First-principles data

## chalcopyrite silver indium sulfide, gallium at the indium position, 1 in 10
HSE06 results
calculated widest DOS gap near the Fermi level EF: 1.563 eV
calculated gap between the highest occupied and lowest unoccupied levels: 1.563 eV
measured: undoped AgInS2 (chalcopyrite, I-42d): band gap 1.9 eV

## (100) tetragonal Al₄PAs₂Sb surface (space group I4̄2m), 14.4 Å film
LDA results
remark: doubtful: it includes the strain energy of another functional's geometry
γ_surf: 1.18 J/m2

## NbVO4 (space group Pmc21)
PBEsol results
E_f: -2.47 eV atom⁻¹

## ScTiSi (space group P4/nmm), (001) surface, 14.3 Å film
WC results
work function Φ: 3.16 eV

## trigonal intermetallic Ta₄W₅ (space group P3̄m1)
PBEsol results
calculated band gap: 0.00 eV

## Sc2C (space group P-3m1), (11-20) surface, 9.9 Å film
HSEsol results
calculated band gap: 0.00 eV

## cubic intermetallic ScCu₄Al (space group F4̄3m), zinc at the aluminum position, 1 in 4
GAM results
substitutional energy: 0.44 eV

## rhombohedral CdZn₂S₃ (cadmium zinc sulfide) (space group R3m), (112̄0) facet, 3.9 Å film
vdW-DF2 results
remark: doubtful: it includes the strain energy of another functional's geometry
γ_surf: 0.35 J/m2

## orthorhombic aluminum arsenate (AlAsO₄) (space group Cmmm)
PBEsol results
V/N: 9.0 Å³/atom
measured: AlAsO4 (P3121): volume 13.63 Å³/atom (293 K, diffraction)

## monoclinic ScSe₂ (scandium selenide) (space group C2/m), (001) facet, 10.4 Å film
HSE06 results
avg. NN distance rNN: 2.524 Å
vertical distance between the film's topmost and bottommost nuclei: 8.224 Å
smallest interatomic separation: 2.374 Å

## Rh3NiZn4 (space group P4/mmm)
PBEsol results
E_f: -0.35 eV atom⁻¹

## monoclinic Ta₂SnTe₆ (tantalum tin telluride) (space group C2/m)
LDA results
density of states within about 0.4 eV of the Fermi energy: 0.471 states/eV per atom

## Ga8Te3Se5 (space group Pm), neutral Te interstitial, 32-atom cell
TPSSh results
calculated widest DOS gap near the Fermi level EF: 1.094 eV
calculated gap between the highest occupied and lowest unoccupied levels: 1.094 eV

## (101̄0) rhombohedral intermetallic Sc₄Pd₂AuGa surface (space group R3̄m), 6.7 Å film
r2SCAN results
work function Φ: 3.42 eV

## CaPtH₄ (calcium platinum hydride), slab cut parallel to the (001) plane, about 10 Å thick (on the ordered crystal's own axes)
LDA results
calculated band gap: 1.38 eV

## monoclinic intermetallic Y₂PdGa (space group P2₁/m), gold at the palladium position, 1 in 8
v2-sregTM results
density of states within about 0.4 eV of the Fermi energy: 0.701 states/eV per atom

## monoclinic Y₂Hf₂N₃ (yttrium hafnium nitride) (space group C2/m), (010) facet, 5.0 Å film
HISS results
remark: doubtful: it includes the strain energy of another functional's geometry
γ_surf: 2.06 J/m2

## tetragonal intermetallic Mg₂Au₂Ag (space group P4/mbm), neutral gold vacancy, 30-atom cell, from the pure elements
LDA results
remark: doubtful: it includes the strain energy of another functional's geometry
formation enthalpy: 1.17 eV

## tetragonal intermetallic La₂ScPt₄Ga₃ (space group P4̄m2), neutral gallium on the platinum site (site 2 of 3), 30-atom cell
r2SCAN results
avg. 1NN radial relaxation around the defect (+ outward, − inward): 0.009 Å
largest host-atom relaxation distance: 0.048 Å

## (112̄0) trigonal intermetallic PtNi₃Cu₂Al₄ surface (space group P3m1), 8.0 Å film
HSE06 results
work function Φ: 4.59 eV

## orthorhombic AgTlS (silver thallium sulfide) (space group Pnma), (010) facet, 6.5 Å film
PBEsol results
avg. NN distance rNN: 2.591 Å
vertical distance between the film's topmost and bottommost nuclei: 4.717 Å
smallest interatomic separation: 2.378 Å

## hexagonal NbW₂C₃ (niobium tungsten carbide) (space group P6̄m2), sulfur at the carbon position (next to 6 W), 1 in 12
r2SCAN+D3(BJ) results
density of states within about 0.4 eV of the Fermi energy: 0.301 states/eV per atom

## rhombohedral NdOF (space group R-3m), (0001) surface, 6.5 Å film
r2SCAN results
net spin moment: 1.00 μB per atom

## orthorhombic intermetallic SrAg₂GaSn (space group Imm2), neutral silver on the gallium site, 25-atom cell, from the pure elements
r2SCAN results
formation enthalpy: 0.58 eV